According to BLYP, the (010) BaLa5Sb6 surface (C2/m) (13.9 Å slab) (remark: doubtful: it includes the strain energy of another functional's geometry) has a surface energy of 0.72 J/m2.
At the HSE06 level, a film, in (10-10) orientation, of FePt2 (roughly 13 angstroms thick) shows a net magnetic moment of 1.40 μB/atom.
At the vdW-DF2 level, LuPb2 (I4/mmm) shows a density of states within about 0.2 eV of the Fermi level of 0.966 states/eV per atom and a mean Fermi velocity of 5.700 10⁵ m/s.
According to HSE06, Sr2Ta2O7 (C2/m) has a mean distance from Sr to its 6 nearest neighbours of 2.496 Å.
At the HSE12 level, Fe5Ga (Cmmm) shows a density of states within about 0.2 eV of the Fermi level of 0.279 states/eV per atom, a spin polarisation near the Fermi level of -26.79 % and a largest spin moment on one atom of 3.077 μB.
At the mBEEF level, the (110) surface of MgZrPtAg (F-43m) (4.6 Å film) shows a density of states within about 0.2 eV of the Fermi level of 0.843 states/eV per atom.
According to r2SCAN+rVV10, vanadium incorporated on the hafnium sublattice in HfTaB4 (P6/mmm) (substitution level 1/4) has a density of states within about 0.4 eV of the Fermi level of 0.248 states/eV per atom, a spin polarisation near the Fermi level of 12.45 %, a net spin moment of the cell of 1.5 μB and a largest spin moment on one atom of 1.322 μB.
According to BEEF-vdW, a Cl_S center in Y4SeS2 (R-3m) (substitution level 1/8) (remark: doubtful: it includes the strain energy of another functional's geometry) has a substitution energy of 1.65 eV.
At the HSE06 level, the (110) Ag2HgGeS2Se2 surface (Fmm2) (11.5 Å slab) shows a computed band gap of 1.64 eV.
According to HSE06+D3(BJ), a neutral Vac_W center (next to 5 S and 1 Se) in W2V2S7Se (Cm) (24-atom host supercell) has a density of states within about 0.4 eV of the Fermi level of 0.127 states/eV per atom, a spin polarisation near the Fermi level of 6.56 %, a net spin moment of the cell of 4.055 μB and a largest spin moment on one atom of 1.105 μB.
According to PBEsol, a S_P center (4-fold site) in Ca2AgZn2P3 (P63/mmc) (substitution level 1/18) has a substitution energy of -0.20 eV.
At the r²SCAN level, the (100) K3InBr4 surface (I4/mmm) (9.8 Å slab) shows a surface energy of 0.12 J/m2.
According to r²SCAN, O substituting for C in Nb3Al2C (P4132) (1 in 4) has a substitution energy of -2.77 eV.
At the PET-OMat-S (machine-learned potential) level, an Au_Ni center in Nb5Ni4P4 (P-1) (substitution level 1/8) shows a substitution energy of 1.97 eV.
At the MACE-MPA-0 (machine-learned potential) level, a S_P center (8-fold site) in NiZrP2 (P4/nmm) (substitution level 1/16) shows a substitution energy of 0.05 eV.
At the HSE06 level, the (010) Y2Cu2O5 surface (C2/m) (7.8 Å slab) shows an ionization energy of 4.70 eV.
At the rev-vdW-DF2 level, an Y_Mo center in 2H-MoTe2 (substitution level 1/8) (remark: doubtful) shows a substitution energy of -0.36 eV.
At the PET-OMat-S (machine-learned potential) level, a Pt_Ir center (site 1 of 3) in Sr2MgIr4Sb3 (C222) (substitution level 1/12) shows a substitution energy of -0.33 eV.
According to MACE-MPA-0 (machine-learned potential), Fe3As (P63/mmc) has a shear modulus (Hill average) of 22.27 GPa, a Young's modulus (Hill average) of 62.84 GPa, an elastic constant C11 of 188.5 GPa, an elastic constant C12 of 132.7 GPa, an elastic constant C13 of 62.30 GPa and an elastic constant C33 of 180.7 GPa.
At the r²SCAN level, a neutral Cu_i center in CaMg2S3 (Immm) (30-atom host supercell) shows a computed widest gap near the Fermi level of 3.262 eV and a computed gap between filled and empty levels of 0.000 eV.
At the r2SCAN+D3(BJ)-ATM level, a neutral O_i center in FrYO2 (P63/mmc) (32-atom host supercell) shows a net spin moment of the cell of 2 μB and a largest spin moment on one atom of 0.984 μB.
At the GW (G₀W₀@r2SCAN) level, MgZnO2 (Pmma) shows a computed smallest direct gap of 5.162 eV. As measured, MgZnO2 (alloy, P63mc) has a band gap of 4.5 eV (film).
At the OFR2 level, a neutral Nb_i center in TaNbN (P-3m1) (24 atoms per supercell, pure elements as reference) (remark: doubtful: it includes the strain energy of another functional's geometry) shows a formation energy of 8.62 eV.
At the PBEsol level, TiPtNiZn (I-4m2) shows a volume of 13.3 Å³/atom.
According to PBEsol, a film, in (110) orientation, of Sr2MgZn (approximately 14 Å thick, indexed in the ordered unit cell, with Cd on the outermost Zn sites) has a density of states within about 0.2 eV of the Fermi level of 0.846 states/eV per atom.
According to r2SCAN+rVV10, a neutral Al_Co center (site 3 of 3) in FeCo5Al6 (Cmmm) (36 atoms per supercell, pure elements as reference) has a formation energy of 1.65 eV.
According to r²SCAN, Y substituting for Sr in SrPd6Sb4 (P-6m2) (1 in 6) (remark: doubtful: it includes the strain energy of another functional's geometry) has a substitution energy of -0.05 eV.
At the MACE-MPA-0 (machine-learned potential) level, TaNi (P4/nmm) shows a shear modulus (Hill average) of 66.22 GPa, a Young's modulus (Hill average) of 175.0 GPa, an elastic constant C11 of 204.5 GPa, an elastic constant C12 of 140.1 GPa, an elastic constant C13 of 129.4 GPa and an elastic constant C33 of 274.6 GPa.
According to rev-vdW-DF2, a neutral Cu-on-Ga antisite (next to 6 Cu) in Hf2NiCu3Ga2 (P3m1) (32-atom cell, from the pure elements) (remark: doubtful: it includes the strain energy of another functional's geometry) has a formation energy of 0.88 eV.
At the r2SCAN+D3(BJ)-ATM level, the (101) surface of Cs2TeCl4I2 (I4/mmm) (6.3 Å film) shows a computed smallest direct gap of 2.455 eV.
At the r²SCAN level, PtPd9Ag2 (P4/mmm) shows a lattice constant a of 3.922 Å and a lattice constant c of 11.92 Å.
At the HSE06 level, a P_O center (3-fold site) in Bi12SnO20 (I23) (substitution level 1/20) shows a computed gap between filled and empty levels of 1.362 eV, a net spin moment of the cell of 1 μB and a largest spin moment on one atom of 0.582 μB.